AuLi3S2 (Ibam) by DFT (PBE) → ΔHf -1.06 eV per atom
LuFeSi (Pnma) by DFT (PBEsol) → mass per unit volume 9.40 g/cm³, density of states at the Fermi level 1.10 per eV per atom
YPdAl (Pnma) by r2SCAN meta-GGA → mass per unit volume 6.21 g/cm³, energy relative to the most stable decomposition products -47 meV per atom, cohesive energy 4.85 eV per atom, density of states at the Fermi level 0.44 per eV per atom
ordered Zr0.5Ti0.5Br2 (Pmn21) by r²SCAN+D3 → magnetization M 0.00 μB/atom
GdCr2Si2C (P4/mmm) by r2SCAN meta-GGA → ΔHf -0.44 eV per atom
Na3CaS2O8F (Fmm2) by HSE06 hybrid DFT → cell volume per atom 13.4 Å^3/atom
ordered Ba0.5Sr0.5O (P4/mmm) by r2SCAN meta-GGA → mass per unit volume 5.51 g/cm³, energy relative to the most stable decomposition products 28 meV per atom, cohesive energy 5.22 eV per atom
δ-UO3 by HSE06 hybrid DFT → magnetization M 0.00 μB/atom
BT8 Si by DFT (PBE) → calculated energy band gap 0.00 eV; vs lab value: Si (diamond cubic, Fd-3m): band gap 1.1 eV
TaPO2N2 (I41md) by r²SCAN+rVV10 → magnetization M 0.00 μB/atom
Mo2WRbS3 (P21/m) by r²SCAN+rVV10 → magnetization M 0.00 μB/atom
Zn2SrP2 (P-3m1) by r2SCAN meta-GGA → calculated energy band gap 1.11 eV; vs lab value: band gap 1.7 eV (powder, diffuse reflectance)